{"compound": "MnCoAgSn", "space_group": "F-43m, No. 216", "system": "under uniaxial strain of +1.6% in the [111] direction, other dimensions fixed", "method": "LDA", "nearest-neighbor distance averaged over all atoms [Å]": 2.659, "min. Mn–1NN distance [Å]": 2.646, "longest center-to-vertex distance in the Mn coordination polyhedron [Å]": 2.762}
{"compound": "V3W4N7", "space_group": "P3m1, No. 156", "system": "-0.8% [0001] uniaxial strain", "method": "PBEsol", "average DOS within approximately ±0.4 eV of the Fermi level [states/eV per atom]": 0.417, "strain energy per atom [meV atom⁻¹]": 1.455, "stress along the uniaxial loading direction (positive for tension) [GPa]": -5.989}
{"compound": "ordered AlP0.5Sb0.5", "space_group": "F-43m, No. 216", "method": "PBE", "formation energy [eV/atom]": -0.31}
{"compound": "bcc tantalum", "system": "(001) plane strained biaxially by +2%", "method": "PBE", "cell volume per atom [Å^3/atom]": 18.6, "experiment": "unstrained Ta (Im-3m): volume 18.01 Å³/atom (diffraction)"}
{"compound": "LaTiAl2O6", "space_group": "P-3m1, No. 164", "method": "PBE", "average DOS within approximately ±0.2 eV of the Fermi level [states/eV per atom]": 0.366, "electron spin polarization in an energy window around EF [%]": 99.86, "maximum spin magnetic moment on a single atom [Bohr magnetons]": 0.891}
{"compound": "CdBe3SSe3", "space_group": "R3m, No. 160", "method": "GW (G0W0@PBEsol)", "computed band gap [eV]": 3.57}
{"compound": "Zr2CrB2", "space_group": "P4/mbm, No. 127", "system": "(001) plane strained biaxially by +1%", "method": "PBEsol", "remark": "not the ground state", "average DOS within approximately ±0.2 eV of the Fermi level [states/eV per atom]": 0.713, "electron spin polarization in an energy window around EF [%]": -45.39, "maximum spin magnetic moment on a single atom [Bohr magnetons]": 0.970}
{"compound": "Cu2GaAlTe4", "space_group": "I-4, No. 82", "method": "PBE", "hole effective mass mh* harmonically averaged over directions [m₀]": 0.155}
{"compound": "Nb6InSn", "space_group": "Pm-3, No. 200", "method": "PET-OMat-S (machine-learned potential)", "remark": "without LO-TO splitting", "top zone-centre optical mode [cm^-1]": 185}
{"compound": "Ti4SSeTe6", "space_group": "Pm, No. 6", "method": "rev-vdW-DF2", "cell volume per atom [Å^3/atom]": 25.6}
{"compound": "Au3AgSn4", "space_group": "R3, No. 146", "method": "PET-OMAD-S (machine-learned potential)", "cell volume per atom [Å^3/atom]": 21.1}
{"compound": "TaNb2VO10", "space_group": "Pm, No. 6", "method": "LDA", "computed minimum direct band gap [eV]": 1.772}